DFT results

Calculations on Sc6GeTe4S [C2/m, no. 12] with HSE06 yield a near-Fermi-level density of states (DOS, window half-width ≈ 0.4 eV) of 0.416 states/eV per atom and an alloy formation enthalpy from the C2/m parent compounds Sc6GeS5 and Sc6GeTe5 of 30.08 meV per atom.
Calculations on the point defect Pb_{Mg} in MgPtPdAu [Pmmm, no. 47] (site fraction 1/8) with HSE06 yield a near-Fermi-level density of states (DOS, window half-width ≈ 0.4 eV) of 0.329 states/eV per atom.
Calculations on the point defect Cl_{O} (site 1 of 2) in TaTi2O6 [P42/mnm, no. 136] (site fraction 1/24) with r2SCAN yield a near-Fermi-level density of states (DOS, window half-width ≈ 0.4 eV) of 0.304 states/eV per atom, a spin polarisation of the electronic states near the Fermi level of 74.06 %, a total magnetic moment per cell of 5 μB and a maximum site-projected spin moment of 0.516 μB.
Calculations on the point defect Pt_{Ni} (site 2 of 5) in Co3Ni5Cu2 [P3m1, no. 156] (20% Pt substitution) with PBEsol yield a near-Fermi-level density of states (DOS, window half-width ≈ 0.4 eV) of 1.061 states/eV per atom, a spin polarisation of the electronic states near the Fermi level of -64.35 %, a total magnetic moment per cell of 8.082 μB and a maximum site-projected spin moment of 1.833 μB.
Calculations on the neutral point defect v_{Se} in Y6Ge3Se2Te [C2/m, no. 12] (supercell of 36 atoms) with HSE06 yield a near-Fermi-level density of states (DOS, window half-width ≈ 0.4 eV) of 0.186 states/eV per atom.
With r2SCAN+D3(BJ), we obtain for Hf4AuSnN2 [P-6m2, no. 187] a near-Fermi-level density of states (DOS, window half-width ≈ 0.4 eV) of 0.330 states/eV per atom.
With HSE06+D3(BJ), we obtain for Hf2Zr2TaSe10 [P-3m1, no. 164] a near-Fermi-level density of states (DOS, window half-width ≈ 0.4 eV) of 0.184 states/eV per atom.
With HSE06, we obtain for the neutral point defect C_{i} in SrAu2Ga2 [P4/nmm, no. 129] (supercell of 30 atoms) a near-Fermi-level density of states (DOS, window half-width ≈ 0.4 eV) of 0.329 states/eV per atom.
With TASK, we obtain for the neutral point defect v_{Co} (12-fold site) in Co6ZrSi4 [P-6m2, no. 187] (supercell of 33 atoms) a near-Fermi-level density of states (DOS, window half-width ≈ 0.4 eV) of 0.580 states/eV per atom.
Calculations on the point defect Li_{Cu} (next to 10 Cu and 2 In) in Cu7In [Fm-3m, no. 225] (site fraction 1/28) with r2SCAN yield a near-Fermi-level density of states (DOS, window half-width ≈ 0.4 eV) of 0.259 states/eV per atom.
With PBEsol, we obtain for the neutral point defect v_{Ti} (8-fold site) in Ti3Bi [C2, no. 5] (supercell of 32 atoms) a near-Fermi-level density of states (DOS, window half-width ≈ 0.4 eV) of 1.126 states/eV per atom.
With HSE06, we obtain for the neutral point defect H_{i} in Sr2PdGa3 [P-6m2, no. 187] (supercell of 24 atoms) a near-Fermi-level density of states (DOS, window half-width ≈ 0.4 eV) of 0.405 states/eV per atom.
With r2SCAN, we obtain for HfInSe2 [R3m, no. 160] a near-Fermi-level density of states (DOS, window half-width ≈ 0.4 eV) of 0.410 states/eV per atom.
Calculations on the neutral point defect Ag_{Cu} in Pd3AgCu2 [P4/mmm, no. 123] (supercell of 24 atoms) with PBEsol yield a near-Fermi-level density of states (DOS, window half-width ≈ 0.4 eV) of 1.024 states/eV per atom.
With HSE06, we obtain for the point defect Ru_{Ir} in IrGe4 [P3121, no. 152] (site fraction 1/6) a near-Fermi-level density of states (DOS, window half-width ≈ 0.4 eV) of 0.182 states/eV per atom.
Calculations on the neutral point defect v_{Ag} (site 1 of 3) in Ag5Al [Pmmn, no. 59] (supercell of 24 atoms) with PBEsol yield a near-Fermi-level density of states (DOS, window half-width ≈ 0.4 eV) of 0.309 states/eV per atom.
With PBEsol, we obtain for the point defect Cd_{Au} (10-fold site) in PdAu6 [P4/mmm, no. 123] (site fraction 1/24) a near-Fermi-level density of states (DOS, window half-width ≈ 0.4 eV) of 0.304 states/eV per atom.
With HSE06, we obtain for Al substituting for Zn in Ti4AuZnC2 [P-6m2] (1 in 4) a near-Fermi-level density of states (DOS, window half-width ≈ 0.4 eV) of 0.463 states/eV per atom.
With HSE06, we obtain for the point defect S_{Se} (4-fold site) in Co4GaSe8 [I-4m2, no. 119] (site fraction 1/16) a near-Fermi-level density of states (DOS, window half-width ≈ 0.4 eV) of 0.315 states/eV per atom.
With vdW-DF2, we obtain for CrRhPt14 [P4/mmm, no. 123] a near-Fermi-level density of states (DOS, window half-width ≈ 0.4 eV) of 1.358 states/eV per atom, a spin polarisation of the electronic states near the Fermi level of 13.22 % and a maximum site-projected spin moment of 2.285 μB.
With HSE06, we obtain for V10Si6C [P-31m] a near-Fermi-level density of states (DOS, window half-width ≈ 0.4 eV) of 0.492 states/eV per atom.
With r2SCAN, we obtain for ThIr2Ge2 [Cmme, no. 67] a near-Fermi-level density of states (DOS, window half-width ≈ 0.4 eV) of 0.466 states/eV per atom.
Calculations on the neutral point defect Hf_{Zr} in Y2HfZrN4 [P2/m, no. 10] (supercell of 64 atoms) with HSE06 (remark: doubtful) yield a near-Fermi-level density of states (DOS, window half-width ≈ 0.4 eV) of 0.233 states/eV per atom.
Calculations on the neutral point defect S_{N} in Y4CNS2 [P-3m1, no. 164] (supercell of 32 atoms) with OFR2 yield a near-Fermi-level density of states (DOS, window half-width ≈ 0.4 eV) of 0.238 states/eV per atom.
Calculations on YRh2PtB [P2/m, no. 10] with PBEsol yield a near-Fermi-level density of states (DOS, window half-width ≈ 0.4 eV) of 0.139 states/eV per atom.
Calculations on NbRhCo2 [P4/mmm] with r2SCAN+rVV10 (remark: doubtful: the cells may differ in a second way, such as a distortion that only some of them made, so their differences needn't come from the stated change) yield a near-Fermi-level density of states (DOS, window half-width ≈ 0.4 eV) of 0.767 states/eV per atom.
With r2SCAN, we obtain for FeB [Cmcm, no. 63] a near-Fermi-level density of states (DOS, window half-width ≈ 0.4 eV) of 0.477 states/eV per atom, a spin polarisation of the electronic states near the Fermi level of -48.66 % and a maximum site-projected spin moment of 2.050 μB. Experimentally, FeB (Pnma) has an ordered moment of 1.1 μB (for Fe, 4 K, magnetisation).
With MS-B86bl, we obtain for Ti6Ir7Al16 [Fm-3m, no. 225] (remark: doubtful) a near-Fermi-level density of states (DOS, window half-width ≈ 0.4 eV) of 0.518 states/eV per atom.
With WC, we obtain for the point defect Zr_{Ta} (site 1 of 3) in TaMoC2 [P3, no. 143] (site fraction 1/9) a near-Fermi-level density of states (DOS, window half-width ≈ 0.4 eV) of 0.328 states/eV per atom.
Calculations on As substituting for Ge (next to 3 Ge and 1 Sn) in Sn7Ge4Si3 [Cm] (1 in 12) with vdW-DF3-opt2 yield a near-Fermi-level density of states (DOS, window half-width ≈ 0.4 eV) of 0.161 states/eV per atom.
Calculations on the neutral point defect Sn_{Al} (site 1 of 2) in Hf12Al3Sn [P4/mmm, no. 123] (supercell of 32 atoms) with r2SCAN-L yield a near-Fermi-level density of states (DOS, window half-width ≈ 0.4 eV) of 0.901 states/eV per atom.
With r2SCAN, we obtain for pyrite-type PdS2 a near-Fermi-level density of states (DOS, window half-width ≈ 0.4 eV) of 0.572 states/eV per atom.